We ran LAK on B1 cesium hydride and found that its formation energy is -0.30 eV per atom. As measured, CsH (Fm-3m) has a formation enthalpy of -13.5 kcal/mol (rock-salt).
We ran r2SCAN+D4 on potassium metaborate (space group R-3c) and found that its lattice constant a is 12.737 Å and its lattice constant c is 7.153 Å. As measured, KBO2 (R-3c) has a = 12.79, c = 7.33 Å.
We ran revPBE+D3 on sulvanite copper niobium selenide and found that its calculated least direct gap is 1.70 eV. Measurements on Cu3NbSe4 (P-43m) find a smallest direct gap of 2.45 eV (powder, optical absorption).
When indium fluoride (space group R-3c) (using the r²SCAN-relaxed structure) is calculated with HISS, the calculated band gap is 7.62 eV. Experimentally, it has a band gap of 8.2 eV.